DFT (r2SCAN) run on Ba2CdAs2 (Cmc21), (130) surface finished: surface energy σ = 0.56 J/m²
r²SCAN+rVV10 run on chalcopyrite CuInTe₂ finished: average volume per atom = 29.8 Å3/atom [expt.: volume 29.33 Å³/atom (diffraction)]
DFT (r2SCAN) run on tetragonal Mn₂B (111) (I4/mcm) finished: work function φ = 4.39 eV
r²SCAN with independent particles and HSE06's gap, at 589 nm run on monoclinic ZrO₂ (P2₁/c), gap: HSE06, wavelength: 589, thickness: 500 finished: sub-direct-gap refractive index n(589 nm) = 2.152, Δn at 589 nm (for hν < direct Eg) = 0.085
r²SCAN+rVV10 run on NdCuOTe (001) (P4/nmm) finished: surface energy σ = 0.88 J/m²
hybrid DFT (HSE06) run on Cu₂ZnIn₂Se₅ (C222₁) finished: E_f = -0.65 eV atom⁻¹
rev-vdW-DF2 run on ilmenite-type CaSnO₃ finished: E_f = -2.43 eV atom⁻¹
r²SCAN+rVV10 run on BaAg₂SiSe₄ (I4̄2m) finished: magnetic moment per atom = 0.00 μB/atom
DFT (r2SCAN) run on Mg₆Cd₃Tl (P2₁/m) finished: calculated bandgap energy = 0.00 eV
DFT (r2SCAN) run on baddeleyite-type TaON finished: phononic thermal conductivity κph parallel to the crystallographic a axis at 300 K from the BTE at the r2SCAN level = 24.05 W/m·K, κph(300 K) parallel to b from the Peierls–Boltzmann equation at the r²SCAN level = 25.20 W/m·K, lattice thermal conductivity κL in the c direction at 300 K from the phonon BTE with the r2SCAN functional = 23.70 W/m·K, cutoff MFP giving half of the total lattice thermal conductivity at 300 K by the BTE with the r2SCAN meta-GGA = 70.3 nm, κL (avg., isotopically pure, 300 K, r2SCAN-BTE) = 24.43 W/m·K, Γ_4ph/Γ_total of heat-carrying phonons at 300 K (r2SCAN, BTE) = 2.4 %
r²SCAN+rVV10 run on Be2SnSiP4 (I-4) finished: average volume per atom = 18.1 Å3/atom
r²SCAN+U run on perovskite YCrO₃ (remark: without LO-TO splitting) finished: top zone-centre optical mode = 704 1/cm
r²SCAN+rVV10 run on BaSb2O6 (P-31m), (0001) surface (remark: may be polar) finished: surface energy σ = 2.22 J/m²
DFT (r2SCAN) run on HfMoZn₄ (331) (F4̄3m) finished: surface energy σ = 2.04 J/m²
r²SCAN+U+rVV10 run on Ni₂(TeO₃)Cl₂ (P2₁/m) finished: average volume per atom = 16.1 Å3/atom
DFT (r2SCAN) run on Fe₅Ir₄ (I4/mmm) finished: shear modulus = 96 GPa, elastic modulus (E) = 252 GPa